HfPtPd2 intermetallic (I4/mmm); DFT-PBEsol; elastic constant C13 171.6 GPa; elastic constant C33 297.6 GPa; elastic constant C44 113.2 GPa; direction-averaged Drude plasma frequency 4.200 eV; Drude ħω_p (ab-plane component) 3.744 eV; c-axis Drude plasma frequency 4.987 eV
Ag2GeS2Te (Cmc2_1), +1.5% shear, axes [010] and [001]; PET-MAD-S 1.6 (machine-learned potential); lowest optical phonon frequency at Γ (imaginary shown as negative) 22.24 cm^-1
K2HfRuO6 (Fm-3m), on the lattice of K2NbRuO6; PBEsol+DMFT; calculated bandgap 0.00 eV
YCuSe2 (yttrium copper selenide) (C2/m); DFT-PBEsol; ΔE_f -1.25 eV/atom
double perovskite barium lutetium tantalate; BEEF-vdW; ΔE_f -3.28 eV/atom
B2CSe (I-42d); DFT (LDA); ΔE_f 0.04 eV/atom
RbKAu2C4 (rubidium potassium gold carbide) (P-4m2); HSEsol; calculated bandgap 2.90 eV
TiCuAl4 intermetallic (I4/mmm); DFT-PBEsol; basal-plane ρλ 14.40 10⁻¹⁶ Ω m²; ρ_0λ along c 7.434 10⁻¹⁶ Ω m²; ν_VRH 0.273
AgGaTeS (I2_12_12_1); DFT (LDA) (remark: doubtful: it includes the strain energy of another functional's geometry); energy of mixing ΔE_mix (reference states: AgGaS2 and AgGaTe2, both in space group I-42d) 37.95 meV per atom
Ga2S2Se (I4_1md); hybrid DFT (HSE06); cell parameter a 6.925 Å; lattice constant c 10.56 Å; ρ 3.705 g/cm3; mean nearest-neighbor separation 2.306 Å; average distance d_avg from S to the 3 nearest atoms 2.329 Å
Ti4Ni4In2BiSb (I-4); DFT (r2SCAN); reciprocal of the direction-averaged inverse hole effective mass 0.876 m0; maximum zone-centre phonon frequency ω_max of the modelled cell 261.4 cm^-1; energy of mixing ΔE_mix (reference states: Ti2Ni2InSb and Ti2Ni2InBi, both in space group I-42d) 0.839 meV per atom
K2RuClBr5 (I4mm); PET-OMat-S (machine-learned potential); cell volume per atom 31.6 Å³/atom
Ti2GaC (titanium gallium carbide) (R3m); RPA@r2SCAN; ΔE_f -0.77 eV/atom
Ga3BP4 (R3m); DFT (r2SCAN); calculated bandgap 1.02 eV
D022 vanadium trialuminide (I4/mmm), +0.8% strain applied along the [100] axis; hybrid DFT (HSE06); calculated bandgap 0.00 eV
wurtzite-kesterite Ag2ZnSiS4, +1.5% (010) biaxial strain; DFT (r2SCAN); static relative permittivity 8.9
NiCuTe (F-43m), at 15 GPa; SevenNet-l3i5 (machine-learned potential); lowest optical phonon frequency at Γ (imaginary shown as negative) 123.6 cm^-1
Al2PAs (Pmc2_1); LDA (VWN); calculated bandgap 1.56 eV
HfZr4Se10 (hafnium zirconium selenide) (P-3m1); DFT (LDA); calculated bandgap 0.23 eV
WP (tungsten phosphide) (P-6m2); DFT-PBEsol; cell volume per atom 14.3 Å³/atom; vs experiment: WP (Pnma): volume = 14.39 Å³/atom (diffraction)
CsRb2BiF6 (cesium rubidium bismuth fluoride) (R3), +1% (0001) biaxial strain; hybrid DFT (HSE06); calculated bandgap 6.19 eV
AgIn3 intermetallic (P4/mmm); SG4; cell volume per atom 22.4 Å³/atom
YAg4Ga (F-43m); hybrid DFT (HSE06) (remark: doubtful: it includes the strain energy of another functional's geometry); ΔE_f -0.18 eV/atom
SbAsOS2 (Cmc2_1); MACE-MPA-0+D3(BJ) (machine-learned potential); maximum zone-centre phonon frequency ω_max of the modelled cell 553.3 cm^-1
NaIn2Cl3 (sodium indium chloride) (Immm); BLYP (remark: doubtful: it relaxed to a cell whose proportions differ from the given one's by over 8%); average ε_∞ 3.867; n_avg (long-wavelength limit, mean over directions) 1.966
TaCoIrAl intermetallic (Pmmm); DFT-PBEsol; ΔE_f -0.45 eV/atom
BaZnO2 (barium zincate) (P3_121), -1.2% strain applied along the [0001] axis; DFT (r2SCAN); cell parameter a 5.903 Å; lattice constant c 6.648 Å; ρ 5.828 g/cm3; mean nearest-neighbor separation 2.105 Å; distance from zinc to the closest atom in its first coordination shell 1.919 Å; distance from Zn to its farthest first-shell neighbor 2.020 Å; vs experiment: unstrained BaZnO2 (P3121): a = 5.927, c = 6.707 Å (diffraction)
CdHgZn2S4 (Cm); PBEsol+D3(BJ); reciprocal of the direction-averaged inverse hole effective mass 0.297 m0
BaV2O6 (barium metavanadate) (Pbam); HISS; lowest optical phonon frequency at Γ (imaginary shown as negative) 60.39 cm^-1
Ca2HfZrGe2O10 (P-1); DFT-PBEsol; electron effective mass m* 0.45 m0
Cu2NbAs2 (copper niobium arsenide) (P-3m1); DFT (r2SCAN) (remark: without LO-TO splitting); top zone-centre optical mode 228 cm^-1
LaFCl2 (R3m); HSE06+D3(BJ); cell volume per atom 23.0 Å³/atom